In the lab, bulk GaPO4 (P3121) shows a band gap of 7.1 eV. HSE06@PBE predicts that the low-cristobalite GaPO4(110) surface (film thickness 9.9 Å) has a calculated smallest valence-to-conduction band gap at the same k-point of 5.832 eV.

GGA-PBE predicts that the (010) surface of MgZn3O4 (Amm2) (7.9 Å film) has a mean nearest-neighbour distance of 1.909 Å, a film thickness (nucleus to nucleus) of 6.956 Å and a shortest interatomic distance of 1.860 Å.